Task: estimate the rev-vdW-DF2 result for PbO (No. 31) (remark: doubtful).
Answer: lattice constant c 3.571 Å

Q: What does PET-OMat-S+D3(BJ) (machine-learned potential) give for ordered GaP0.5As0.5 (No. 156) (+1.6% [0001] uniaxial strain)?
A: The energy relative to the unstrained cell is 2.610 meV/atom and the uniaxial stress, positive in tension is 2.393 GPa.

Task: estimate the MS2 result for β-LiAl (pressure: 8 GPa).
Answer: volume 14.1 Å³ per atom

Q: What does MACE-MPA-0 (machine-learned potential) give for MgZnO2 (R-3m) (-0.5% biaxial strain in the (0001) plane)?
A: The energy relative to the unstrained cell is 0.513 meV/atom and the mean in-plane stress, positive in tension is -1.689 GPa.

Task: estimate the GGA-PBEsol result for AgCuS (Cmcm).
Answer: bulk modulus 53 GPa

Q: What does LDA give for ReMoSSe3 (No. 156)?
A: The density of states within about 0.2 eV of the Fermi level is 0.438 states/eV per atom.

Q: What does GGA-PBEsol give for VO2(B) (No. 12) (-3% [100] uniaxial strain)?
A: The lattice constant a is 11.52 Å, the lattice constant b is 3.736 Å, the lattice constant c is 6.378 Å, the density is 4.183 g/cm³, the mean distance to the nearest neighbour is 1.805 Å and the shortest distance from O to its first shell of neighbours is 1.696 Å.
Experiment gives VO2 (C2/m) a = 12.093, b = 3.702, c = 6.433 Å (on the paper's own axes). Experiment gives unstrained VO2 (VO2(B), C2/m) a density of 4.05 g/cm³.

Q: What does GGA-PBE give for Si2CGe (No. 156) (-1.5% (0001) biaxial strain) (remark: doubtful)?
A: The energy relative to the unstrained cell is 5.438 meV/atom.

Task: estimate the GGA-PBEsol result for a 2D slab of TiSTe (-0.75% in-plane uniaxial strain perpendicular to the shortest lattice vector).
Answer: density of states within about 0.2 eV of the Fermi level 0.317 states/eV per atom, energy relative to the unstrained cell 0.570 meV/atom and uniaxial stress, positive in tension -0.458 N/m

Task: estimate the LDA result for InBP2 (No. 156).
Answer: density of states within about 0.2 eV of the Fermi level 0.142 states/eV per atom

Q: What does LDA give for K4PbTe3 (No. 140)?
A: The hole mass (harmonic mean over directions) is 0.147 m_e.

Task: estimate the Stillinger-Weber (force field) result for a sheet of WTeSe (+0.75% biaxial strain in its plane) (remark: without LO-TO splitting).
Answer: top optical phonon 339 cm⁻¹

Q: What does GGA-PBE give for PdNiGe (No. 129) (+3% equibiaxial strain in (001), other strain components zero)?
A: The density of states within about 0.2 eV of the Fermi level is 0.205 states/eV per atom, the energy relative to the unstrained cell is 24.01 meV/atom and the mean in-plane stress, positive in tension is 8.528 GPa.

Q: What does GGA-PBEsol give for a sheet of GeSe (+1.5% uniaxial strain along a shortest lattice vector)?
A: The lowest optical phonon at the zone centre (negative if imaginary) is 47.11 cm⁻¹.

Q: What does MACE-MPA-0 (machine-learned potential) give for Ni3In5Al (No. 156)?
A: The lowest optical phonon at the zone centre (negative if imaginary) is 56.83 cm⁻¹.

Q: What does PET-OMAD-S (machine-learned potential) give for SnGeSSe (R3m)?
A: The bulk modulus is 45 GPa.

Task: estimate the GGA-PBEsol result for CaTiO3 (No. 99).
Answer: density 3.881 g/cm³, mean distance to the nearest neighbour 1.975 Å, lattice constant a 3.812 Å, lattice constant c 4.002 Å and mean distance from the Ca site to its 12 nearest neighbours 2.767 Å
As measured, CaTiO3 (perovskite, Pnma) has a density of 3.98 g/cm³.

Q: What does rVV10 give for WMo3SeTe7 (No. 156) (+0.75% (0001) biaxial strain)?
A: The volume is 26.2 Å³ per atom.

Q: What does GGA-PBEsol give for ordered Ga0.5Al0.5N (No. 156) (pressure: 7.5 GPa)?
A: The lattice constant a is 3.111 Å, the lattice constant c is 10.06 Å, the density is 4.915 g/cm³, the mean distance to the nearest neighbour is 1.889 Å, the shortest distance from Al to its first shell of neighbours is 1.876 Å and the longest distance from Al to its first shell of neighbours is 1.886 Å.

Q: What does GGA-PBEsol give for Sr3HfTi2O9 (No. 65) (-2% (001) biaxial strain)?
A: The longest distance from O to its first shell of neighbours is 2.014 Å and the strain normal to the (001) plane is 1.101 %.

Task: estimate the MS2 result for Te (No. 221) (+0.75% (110) biaxial strain).
Answer: density of states within about 0.2 eV of the Fermi level 0.561 states/eV per atom, energy relative to the unstrained cell 0.726 meV/atom and mean in-plane stress, positive in tension 0.412 GPa

Q: What does GGA-PBE give for half-Heusler MgAuSn (F-43m)?
A: The density of states within about 0.2 eV of the Fermi level is 0.349 states/eV per atom and the mean Fermi velocity is 9.817 10⁵ m/s.

Task: estimate the SevenNet-l3i5 (machine-learned potential) result for Mo3NbN4 (No. 221).
Answer: lowest optical phonon at the zone centre (negative if imaginary) -277.6 cm⁻¹

Task: estimate the SevenNet-l3i5 (machine-learned potential) result for Sn2ZrTiO6 (No. 123).
Answer: lowest optical phonon at the zone centre (negative if imaginary) -255.8 cm⁻¹